formula	symmetry	system	method	result	observed
Ba2La2O5(101) surface	Pnma	-	r²SCAN	surface formation energy 0.7 J/m²	-
AgInTeSe(110) surface	Cc	-	r2SCAN+rVV10	surface formation energy 0.4 J/m²	-
Pb8Ti7SnO24	Pm-3m	-	HSE	total magnetic moment per atom 0.0 μ_B/atom	-
CeCo2GeC	Cmcm	(112) surface	r²SCAN	surface formation energy 1.4 J/m²	-
CuNb2CS2	P3m1	-	r²SCAN	volume 15 Å³ per atom	-
beta-TaON	P21/c	-	HSE	total magnetic moment per atom 0.0 μ_B/atom	-
Sr3Ag4Ge4(114) surface	Immm	-	RPBE	adsorption energy of intact O2 (RPBE) -2.44 eV	-
tetragonal Na2ZnSnS4	-	-	PBE0	theoretical smallest valence-to-conduction band separation at the same k-point 3.88 eV; D_calc 2.98 g/cm3; energy relative to the most stable decomposition products 5 meV per atom	band gap 3.1 eV (tetragonal)
barium calcium tungstate	I4/m	-	HSE	total magnetic moment per atom 0.0 μ_B/atom	-
Ta3TeI6Br	P3m1	-	HSE06+D3	ΔHf -0.6 eV/atom	-
BaTi(AsO4)2	C2/m	-	HSE	theoretical smallest valence-to-conduction band separation at the same k-point 4.39 eV	-
Al2VO5	Cmcm	neutral Al vacancy	r²SCAN	vacancy-induced change in total magnetic moment -3 μB	-
Hf4TaN4	I4/m	H at an interstitial site	r²SCAN	binding energy of a single interstitial H atom 0.39 eV; volume change on inserting one H atom 0.0 Å^3; change in total magnetic moment of the cell on adding one H atom 0.00 μB	-
KGaGeS4	P21	-	G0W0 from r2SCAN (with r2SCAN's spin-orbit coupling added)	theoretical minimum direct band gap (G0W0+SOC) 4.54 eV; theoretical ΔEg (direct minus fundamental, SOC-corrected G0W0) 0.00 eV	-
antiperovskite Y3SnC(210) surface	-	-	r2SCAN+rVV10	workfunction 3.2 eV	-
La3Au7Ge4	C2/m	(001) surface	r²SCAN	workfunction 4.0 eV	-
Lu2Au2Sn(111) surface	P4/mbm	-	r²SCAN	surface formation energy 1.2 J/m²	-
magnesium antimonate	P42/mnm	-	HSE	theoretical E_gap 3.3 eV	band gap 4.05 eV (powder, UV-vis diffuse reflectance)
Sc7Sb2Te2	Imm2	-	r2SCAN+rVV10	K0 75 GPa	-
MgHgSi2As4	I-4	-	r²SCAN	D_calc 5.09 g/cm3; energy relative to the most stable decomposition products 17 meV per atom; cohesive energy of the solid 3.11 eV/atom	-
Ti2ZnN	R-3m	-	r²SCAN	total magnetic moment per atom 0.0 μ_B/atom	-
Ga2Si2O7	P21/c	-	r²SCAN	D_calc 4.24 g/cm3; energy relative to the most stable decomposition products 32 meV per atom; cohesive energy of the solid 5.74 eV/atom	-
Zr5TaC6(10-1) surface	C2/m	-	learned potential, on a structure that it relaxed and DFT didn't	E_ads of OH (MLIP energy and geometry, no DFT relaxation) -0.19 eV	-
zirconium germanate	I41/a	-	HSEsol	ΔHf -2.8 eV/atom	-